Simulation summary

With HSE06+D3(BJ), we obtain for Te₃As₄ in R3̄m ((0001) in-plane biaxial strain of +1.2%) a density of states within about 0.2 eV of the Fermi level of 0.076 states/eV per atom.
With SevenNet-l3i5 (machine-learned potential), we obtain for Ti₂Ca₂O₅ in P4/mmm a formation energy of -2.89 eV/atom.
Calculations on GeCl₃F₃Si in C2/m (P = 3 GPa) with HSE06+D3 yield a mean electron effective mass of 0.73 m_e.
With r²SCAN, we obtain for Zr2Ti5C3N4 in R3m (-1.2% biaxial strain in the (0001) plane) a volume of 10.4 Å³/atom.
With MACE-MPA-0 (machine-learned potential), we obtain for Cu4NiCd in P4/mmm (remark: doubtful: it relaxed to a cell whose proportions differ from the given one's by over 8%) a volume of 13.3 Å³/atom.
Experimentally, CaTiO3 (Pnma) has a band gap of 3.24 eV (powder, diffuse reflectance). Calculations on cubic calcium titanate in Pm3̄m with HSEsol yield a calculated band gap of 3.29 eV.
Experimentally, Fe3Al (DO3, Fm-3m) has a density of 6.72 g/cm³ (listed for Cr-containing Fe3Al (about 5% Cr, minor Mo, Nb, Zr, B)). Experimentally, unstrained Fe3Al (cubic, Fm-3m) has a = 5.812 Å. Calculations on triiron aluminide in Fm3̄m ((111) in-plane biaxial strain of +2%) with GGA-PBEsol yield a lattice constant a of 5.722 Å, a density of 6.898 g/cm³, a mean distance to the nearest neighbour of 2.429 Å, a shortest distance from Al to its first shell of neighbours of 2.437 Å, a longest distance from Al to its first shell of neighbours of 2.491 Å and a strain normal to the (111) plane of -0.812 %.
Calculations on RuPd3Ir2Si3 in Amm2 with GGA-PBEsol yield a bulk modulus of 234 GPa.
Calculations on manganese triiodide in P6₃/mcm with vdW-DF-C09 yield a volume of 32.0 Å³/atom.
Calculations on Sn9Si7 in P3m1 (at 4 GPa) with MACE-MPA-0 (machine-learned potential) yield a volume of 26.8 Å³/atom.
Calculations on As₄Se₂S₃ in C2/c (uniaxial [100] strain of -2.4%) with r2SCAN+rVV10 (remark: doubtful) yield an extinction coefficient at 589 nm of 0.935.
Calculations on C₂₀H₁₀I₈O₄ in P1̄ with HSE06+D3(BJ) yield a calculated smallest direct gap of 2.800 eV and a hole mass (harmonic mean over directions) of 1.585 m_e.
With HSE, we obtain for SrBaAs₂O₆ in Cm a calculated band gap of 2.31 eV.
With WC, we obtain for EuRh2 in Fd-3m (-3.6% biaxial strain in the (001) plane) a density of states within about 0.2 eV of the Fermi level of 2.567 states/eV per atom, a spin polarisation near the Fermi level of 76.06 % and a largest spin moment on one atom of 6.543 μB.
In experiments on SnTe (Fm-3m), the formation enthalpy is -15.04 kcal/mol. With r²SCAN, we obtain for SnTe in Pm-3m a formation energy of 0.05 eV/atom.
With HISS+SOC, we obtain for IrFeYSi₂ in I4̄m2 ((001) in-plane biaxial strain of -1%) a density of states within about 0.2 eV of the Fermi level of 0.263 states/eV per atom, an energy relative to the unstrained cell of 3.629 meV/atom and a mean in-plane stress, positive in tension of -3.825 GPa.
With SOGGA, we obtain for Ag₂NiCo in P6̄m2 a volume of 13.5 Å³/atom.
With r2SCAN+D3(BJ), we obtain for silicon tetrachloride in I4̄3m (P = 1.5 GPa) a volume of 27.9 Å³/atom.
Calculations on ZnScInO₄ in R3m ((0001) in-plane biaxial strain of +2%) with WC yield a volume of 12.9 Å³/atom.
With HSE, we obtain for NiOF₃ in C2/m (uniaxial [010] strain of -1.6%) a calculated band gap of 0.40 eV.
Calculations on Ni₅Cr in P4/mmm with r²SCAN (remark: doubtful) yield a formation energy of 0.08 eV/atom.
Calculations on ZnPb₂Ge₂O₇ in P4̄2₁m (keeping the Ca₂ZnGe₂O₇ lattice) with r²SCAN yield a hole mass (harmonic mean over directions) of 2.807 m_e.
With rev-vdW-DF2, we obtain for Sb8Se5STe6 in Cm (+3% uniaxial strain along [100]) a volume of 30.0 Å³/atom.
With SG4, we obtain for SiSn in P4122 (+1.8% shear strain between [100] and [001]) an energy relative to the unstrained cell of 0.959 meV/atom and a shear stress of 0.632 GPa.